First-principles data

Compound	Space group	Case	Method	Remark	Result	expt.
PtSe2	-	sheet	r²SCAN	-	valence band maximum below the vacuum level 5.94 eV	-
rock-salt SrSe	Fm-3m	-	HSE06@PBE	-	calculated band-gap energy 3.19 eV	band gap 3.81 eV (single crystal, optical spectra)
CsK3Cd2Hg2Sb4	P2/m	SL with (m, n) = (2, 2)	PET-MAD-S 1.6+D3(BJ) (machine-learned potential)	-	volume 34.8 Å3/atom	-
ZrNbN2	P-6m2	-	PET-OMat-S (machine-learned potential)	-	formation enthalpy -1.41 eV/atom	-
MnCoPtNi	Pmmm	-	PBE	-	volume 12.7 Å3/atom	-
Pd2Ni2SeSTe2	P3m1	SL with (m, n) = (1, 1)	PBE+D2	-	electronic DOS in a window of about ±0.4 eV centered on the Fermi energy 0.614 states/eV per atom	-
B31 rhodium germanide	-	-	SevenNet-0 (machine-learned potential)	-	formation enthalpy -0.58 eV/atom	formation enthalpy -110 kJ/mol (by direct synthesis calorimetry)
MgCdZn2Te4	P3m1	SL with (m, n) = (2, 2)	PBE+D3(BJ)	doubtful: it includes the strain energy of another functional's geometry	formation enthalpy -0.45 eV/atom	-